Computed values

| Crystal | Space group | Case | Functional | Remark | Result | experimental value |
|---|---|---|---|---|---|---|
| In3Ga2Al3P8 | Cm | +1.5% biaxial strain in the (001) plane, other dimensions held | PBE0@PBE | - | computed smallest direct gap 2.735 eV | - |
| InSc$_2$N$_3$ | P$\bar{3}$m1 | - | AM05 | - | computed smallest direct gap 1.037 eV | - |
| Sn$_2$ZrHfSe$_8$ | - | 2D sheet | PBE | doubtful | work function 5.79 eV | - |
| Sc2InAlN4 | R-3m | -1.2% biaxial strain in the (0001) plane | PBEsol | doubtful | hole mass (harmonic mean over directions) 0.616 m_e | - |
| ZnPdSr$_2$Si$_6$ | Cm | - | MS2 | - | density of states within about 0.2 eV of the Fermi level 0.220 states/eV per atom | - |
| ordered WS$_{1.5}$Se$_{0.5}$ | - | 2D sheet, +1.5% uniaxial strain along a shortest lattice vector | PET-OMat-S (machine-learned potential) | - | energy relative to the unstrained cell 2.482 meV/atom; uniaxial stress, positive in tension 1.748 N/m | - |
| purple plague (Al$_2$Au) | - | - | PET-OMat-S (machine-learned potential) | - | volume 18.5 Å³ per atom | volume 18.00 Å³/atom (diffraction) |
| SnBi2Se2Te2 | - | sheet | rVV10 | doubtful | ionization potential 4.79 eV | - |
| alpha-Si$_3$N$_4$ | - | - | PET-OMAD-S (machine-learned potential) | - | shear modulus (Hill average) 121.9 GPa; Young's modulus (Hill average) 308.4 GPa; elastic constant C11 385.1 GPa; elastic constant C12 141.3 GPa; elastic constant C13 122.6 GPa; elastic constant C33 422.4 GPa | Young's modulus 310 GPa (α, ceramic); Si3N4 (phase not stated): shear modulus 123 GPa |
| ordered Cd$_{0.5}$Zn$_{0.5}$Te | R3m | - | MACE-MPA-0 (machine-learned potential) | - | lowest optical phonon at the zone centre (negative if imaginary) 32.09 cm⁻¹ | - |
| Ge$_4$S$_2$SeTe | Pm | -1% biaxial strain in the (001) plane | rev-vdW-DF2 | - | longest distance from Te to its first shell of neighbours 3.249 Å; strain normal to the (001) plane 0.077 % | - |
| WMn$_3$O$_6$ | P$\bar{1}$ | - | PBE+U | - | net magnetic moment 0.00 μB per atom | - |
| AlSc$_2$N$_3$ | Immm | +1% biaxial strain in the (001) plane | r²SCAN | - | hole mass (harmonic mean over directions) 0.417 m_e; energy relative to the unstrained cell 3.340 meV/atom; mean in-plane stress, positive in tension 5.054 GPa | - |
| HfLi$_8$O$_6$ | R$\bar{3}$ | - | PBEsol | - | volume 8.8 Å³ per atom | - |
| PtTe$_2$ | - | 2D sheet, +2.25% uniaxial strain along a shortest lattice vector, other dimensions held | PBE | - | ionization potential 4.82 eV | - |
| ordered PbSe$_{0.75}$S$_{0.25}$ | Pm$\bar{3}$m | - | PBE | - | volume 29.4 Å³ per atom | - |
| GaAl$_4$P$_4$Sb | Cm | -4.5% biaxial strain in the (001) plane, other dimensions held | PBE | doubtful: the gap is so narrow that the bands may be crossed or inverted | computed band gap 0.14 eV | - |
| PbPtTh | P$\bar{6}$2m | - | r2SCAN+rVV10 | - | volume 24.3 Å³ per atom | - |
| high-temperature clinoenstatite (MgSiO$_3$) | - | +1% uniaxial strain along [010] | PET-OMAD-S (machine-learned potential) | - | volume 10.9 Å³ per atom | unstrained MgSiO3 (Pbca): volume 10.43 Å³/atom (diffraction) |
| BaSrTi2O6 | Fm-3m | - | PBEsol | - | mean electron effective mass 0.55 electron masses | - |
| Sn$_5$Cd$_3$O$_8$ | Imm2 | - | r²SCAN | - | mean electron effective mass 1.35 electron masses | - |
| umangite (Cu$_3$Se$_2$) | - | +1% biaxial strain in the (001) plane | r²SCAN | - | lattice constant a 6.394 Å; lattice constant c 4.271 Å; density 6.629 g/cm³; mean distance to the nearest neighbour 2.437 Å; shortest distance from Cu to its first shell of neighbours 2.414 Å; longest distance from Cu to its first shell of neighbours 2.659 Å | unstrained Cu3Se2 (umangite, tetragonal, P-421m): a = 6.402, c = 4.276 Å, density 6.604 g/cm³ (298 K, natural mineral) |
| Pt$_3$Se$_4$Te$_2$ | - | 2D sheet, +2% biaxial strain in its plane | AM05 | doubtful | work function 4.80 eV | - |
| Al$_3$Cu$_4$Ag$_3$ | P3m1 | +3% biaxial strain in the (0001) plane | PBEsol | - | computed band gap 0.00 eV | - |
| Co$_2$Nb | Fd$\bar{3}$m | +1% biaxial strain in the (111) plane, other dimensions held | revPBE | - | computed band gap 0.00 eV | unstrained Co2Nb (MgCu2 type, Fd-3m): band gap 0 eV (a metal, no gap) |
| Pt2Si | I4/mmm | +0.5% biaxial strain in the (001) plane | PBEsol | - | volume 15.4 Å³ per atom | unstrained Pt2Si (I4/mmm): volume 15.49 Å³/atom (diffraction) |
| SnGe2Si2 | Cm | - | HSE03 | - | computed band gap 0.64 eV | - |
| W$_2$ScCuO$_8$ | P2 | - | PBEsol | - | volume 11.3 Å³ per atom | - |
| ZnNiSiO$_4$ | Pnma | - | PBE+U | - | largest spin moment on one atom 1.810 μB | - |
| Fe$_3$Si | Pm$\bar{3}$m | - | PBE | - | volume 11.4 Å³ per atom | Fe3Si (Fm-3m): volume 11.24 Å³/atom (diffraction) |
| GaB$_5$N$_5$P | P3m1 | +1.2% biaxial strain in the (0001) plane | PBE | - | strain normal to the (0001) plane -0.263 % | - |
| NbYSe$_6$ | - | 2D sheet | PBE | - | formation energy -0.88 eV per atom | - |